CaV$_2$O$_6$ (#15) by BEEF-vdW → calculated lowest direct bandgap 3.316 eV
CsSnF$_3$ (#62), (010) surface plane, 9.0-Å-thick slab by HISS+SOC → calculated lowest direct bandgap 5.281 eV
NaAuC$_2$ (#123) by PBEsol → calculated lowest direct bandgap 1.055 eV
GaP (P42/mnm), (001) surface, 7.7 Å film by HSE12 → calculated lowest direct bandgap 2.648 eV; vs lab value: bulk GaP (F-43m): smallest direct gap = 2.78 eV (E0 end point of the alloy series)
TlO$_4$Br (#62), (001) surface plane, 11.4-Å-thick slab by r2SCAN → calculated lowest direct bandgap 3.799 eV
Zr3N4 (R-3m), (11-20) surface, 8.5 Å film by HSE06 → calculated lowest direct bandgap 1.802 eV; vs lab value: bulk Zr3N4 (cubic Th3P4 type, I-43d): band gap = 1.6 eV (direct; spectroscopy combined with theory, soft X-ray spectroscopy)
HgZn2SSe2 (Cm), (010) surface, 8.0 Å film by r2SCAN → calculated lowest direct bandgap 1.788 eV
SrCu$_2$SiS$_4$ (#121) by r2SCAN → calculated lowest direct bandgap 1.724 eV; vs lab value: SrCu2SiS4 (P31): smallest direct gap = 3.4 eV (powder, diffuse reflectance)
BaCdOS, (11$\bar{2}$0) surface slab, approximately 8 Å thick, indexed in the ordered unit cell, with Pb on the outermost Ba sites by SG4 → calculated lowest direct bandgap 2.495 eV
In$_2$GaAlTe$_4$ (#5) by HISS → calculated lowest direct bandgap 1.272 eV, directional harmonic mean hole mass ⟨1/m$_h$*⟩⁻¹ 0.685 m_0
CsKNa$_2$Te$_2$ (#164), (11$\bar{2}$0) surface plane, 10.7-Å-thick slab by HSE06 → calculated lowest direct bandgap 2.464 eV
BaBe$_2$N$_2$ (#140), (101) surface plane, 7.0-Å-thick slab by HSE06 → calculated lowest direct bandgap 2.421 eV
Cs$_2$Rb$_2$HgBi$_2$ (#166), (11$\bar{2}$0) surface plane, 15.9-Å-thick slab by HSE06 → calculated lowest direct bandgap 0.707 eV
LiTlZnSe$_2$ (#12), (010) surface plane, 6.2-Å-thick slab by PBEsol → calculated lowest direct bandgap 1.718 eV
Ge$_3$N$_4$, (0001) surface slab, approx. thickness 8 Å, Sb instead of the outermost N by BLYP → calculated lowest direct bandgap 0.700 eV
BiSbSe3 (Pmn21), sheet, 1 layer by HSEsol → calculated lowest direct bandgap 1.447 eV